DFT results

Q: What does r2SCAN+rVV10 give for ZnTi5N6 (space group C2/m)?
A: The bulk modulus is 284 GPa.

Task: estimate the HSE06+D3 result for Bi2Se3 (bismuth selenide) (space group Pnma).
Answer: calculated least direct gap 1.47 eV, calculated band gap with spin-orbit coupling 0.94 eV, density 8.19 g/cm³ and energy above competing phases -62 meV/atom
As measured, Bi2Se3 (R-3m) has a band gap of 0.3 eV (298 K) and a density of 7.7 g/cm³ (293 K). As measured, Bi2Se3 (tetradymite, R-3m) has a band gap of 0.27 eV (298 K).

Q: What does r2SCAN+D4 give for Sb3Se2 (space group C2/m)?
A: The net moment is 0.00 μB/atom.

Task: estimate the DFT (r2SCAN) result for the (100) surface of Hf6Cu7Zn16 (space group Fm-3m).
Answer: work function 4.03 eV

Q: What does r2SCAN+D4 give for GeNbTe6 (space group C2/m)?
A: The energy of formation is -0.23 eV/atom.

Task: estimate the G₀W₀@r2SCAN result for Zn3CdSe4 (space group P-43m).
Answer: calculated band gap by G0W0 2.42 eV
As measured, Zn3CdSe4 (alloy, F-43m) has a band gap of 2.46 eV (film, 15 K, photoluminescence).

Task: estimate the DFT (r2SCAN) result for RhCrTi2 (space group P4/mmm) (spin-restricted).
Answer: density 7.38 g/cm³, cohesive energy 5.00 eV/atom and states at Fermi level 0.778 per eV per atom

Task: estimate the DFT (r2SCAN) result for the In2Ag3(11-21) surface (space group P-3m1) (remark: perhaps lowered by a distortion).
Answer: surface energy 0.47 J/m2

Q: What does DFT (r2SCAN) give for MoMn3Ni12 (space group P4/mmm)?
A: The volume is 11.3 Å³/atom.

Q: What does r2SCAN+rVV10 give for MgCd2ZnTe4 (space group I-4)?
A: The energy of formation is -0.64 eV/atom.

Task: estimate the hybrid DFT (HSE06) result for ilmenite-type magnesium metagermanate (space group R-3).
Answer: net moment 0.00 μB/atom

Task: estimate the DFT (r2SCAN) result for ZnNaAs (space group P4/nmm).
Answer: volume 20.1 Å³/atom

Task: estimate the r2SCAN+rVV10 result for CuLa (space group Pnma).
Answer: shear modulus 14 GPa and Young's modulus 39 GPa

Task: estimate the G₀W₀@HSE06 result for SnPtTe (space group P213) (start: HSE06).
Answer: least direct gap by G0W0 from HSE06 0.68 eV and excess of the least direct gap over the band gap by G0W0 from HSE06 0.28 eV

Task: estimate the r2SCAN+U+rVV10 result for LiMg3VO5 (space group Cm).
Answer: shear modulus 128 GPa and Young's modulus 306 GPa

Q: What does DFT (r2SCAN) give for Co2FeMn (space group P4/mmm)?
A: The elongation of the equilibrium shape is 1.04, the flatness of the equilibrium shape is 1, the mean surface energy of the equilibrium shape is 2.67 J/m², the formation energy of a 5 nm particle is 0.032 eV per atom and the sphericity of the equilibrium shape is 0.98.

Q: What does a search for surface states (r2SCAN, from the crystal's gap and with no slab) give for Ba2GeSe (space group C2/m) (remark: with no slab calculated)?
A: The calculated semilocal surface band gap is 0.00 eV.

Task: estimate the r2SCAN+rVV10 result for Bi2Se (space group P-3m1).
Answer: calculated band gap 0.00 eV

Task: estimate the DFT (r2SCAN) result for Fe3CoAl (space group Cm).
Answer: shear modulus 85 GPa and Young's modulus 216 GPa

Task: estimate the r2SCAN+rVV10 result for Be2CdTe3 (space group Cmc21).
Answer: volume 25.9 Å³/atom

Q: What does r2SCAN+rVV10 give for AlSc3N (space group Pm-3m)?
A: The bulk modulus is 118 GPa.

Q: What does DFT (r2SCAN) give for Ga3Rh4Y (space group P4/mmm)?
A: The bulk modulus is 174 GPa.

Q: What does DFT (r2SCAN) give for CoIn7Ga8Al16O48 (space group C2)?
A: The shear modulus is 65 GPa and the Young's modulus is 165 GPa.

Task: estimate the DFT (r2SCAN) result for Bi2Pd3Ca (space group C2/m).
Answer: net moment 0.00 μB/atom